First-principles data

formula, space group, system, experiment, method, remark, volume per atom [Å³/atom]
Pb2ScNbO6, Amm2, -, -, DFT-PBEsol, -, 14
RuW7, "Im-3m, #229", -, -, SevenNet-l3i5 (machine-learned potential), -, 16
CoWP, "Pnma, #62", -, -, SevenNet-l3i5 (machine-learned potential), -, 12
In2Al2As2SbP, P1, -, -, DFT-PBE, -, 27
divanadium carbide, "P-3m1, #164", -, V2C (Pbcn): volume = 10.99 Å³/atom (diffraction), PET-MAD-S 1.6 (machine-learned potential), -, 11
Pb2ZrSnO6, Pmm2, -, -, DFT-PBE, -, 15
cubic silver oxide, -, -, volume = 17.50 Å³/atom (diffraction), DFT (LDA), -, 17
diniobium carbide, "Fd-3m, #227", -, -, DFT-PBE, -, 14
Ba2Co5Si4, Cmce, -, -, DFT-PBE, -, 17
CuGaCr2Se6, "R3, #146", -0.5% strain applied along the [0001] axis, -, MACE-MPA-0 (machine-learned potential), -, 21
TiSi7C8, "P3m1, #156", -4.5% biaxial strain parallel to (0001), -, GFN1-xTB (tight binding), -, 11
RuNi3Ge4, "Pm, #6", +2.4% strain applied along the [001] axis, -, SevenNet-0 (machine-learned potential), doubtful: it relaxed to a cell whose proportions differ from the given one's by over 8%, 14
rocksalt germanium selenide, -, -1.5% biaxial strain parallel to (001), unstrained GeSe (Pnma): volume = 22.57 Å³/atom (diffraction), MS2, -, 21
InAlSe3, "R-3, #148", -, -, PET-OMAD-S (machine-learned potential), -, 23
chalcopyrite cadmium tin arsenide, "I-42d, #122", -, -, DFT-r2SCAN, -, 28
Ba2SrTi3O9, "Cmmm, #65", under 5 GPa, -, DFT-PBEsol, -, 12
Pd2CdAl3, "Fmm2, #42", -, -, PET-OMat-S (machine-learned potential), -, 17
Y2VPO8, "I-4m2, #119", -, -, DFT-r2SCAN, -, 13
Ti2Zr2MoC5, R3m, -1.5% biaxial strain in the (0001) plane, -, DFT-PBEsol, -, 11
Au2In3Sb, "R3m, #160", -0.75% biaxial strain parallel to (0001), -, PET-OMAD-S (machine-learned potential), -, 24
Ti2CuZnSi4, "P-4m2, #115", -, -, PET-OMAD-S (machine-learned potential), -, 14
LiNbS2, "P-6m2, #187", -, LiNbS2 (P63/mmc): volume = 15.49 Å³/atom (diffraction), DFT-PBE, -, 16
Li2TaNbO6, Cm, -, -, MACE-MPA-0 (machine-learned potential), -, 13
BaSrZr2O6, "I-42m, #121", -, -, rigid-ion Morse (force field), -, 15
GaAlB3N5, "R3m, #160", +1.5% biaxial strain parallel to (11-20), -, PET-OMat-S (machine-learned potential), -, 8
InGaO3, R-3, +3.6% biaxial strain in the (0001) plane, unstrained InGaO3 (P63/mmc): volume = 11.42 Å³/atom (diffraction), PET-OMAD-S+D3(BJ) (machine-learned potential), -, 11
LiBiO3, R-3c, -, -, PBE+rVV10L, -, 12
RbMnBi, "P4/nmm, #129", -, -, DFT-r2SCAN, -, 34
Ga2B3N3P2, Cm, at 5 GPa, -, PET-OMat-S (machine-learned potential), -, 10
SnW2MoS8, "P3m1, #156", -2% strain applied along the [11-20] axis, -, PBE+D3(BJ), -, 18
wurtzite GaSb, P63mc, -, -, PW91, -, 30
Zn2TiGeO6, R3, -, -, rigid-ion Morse (force field), -, 10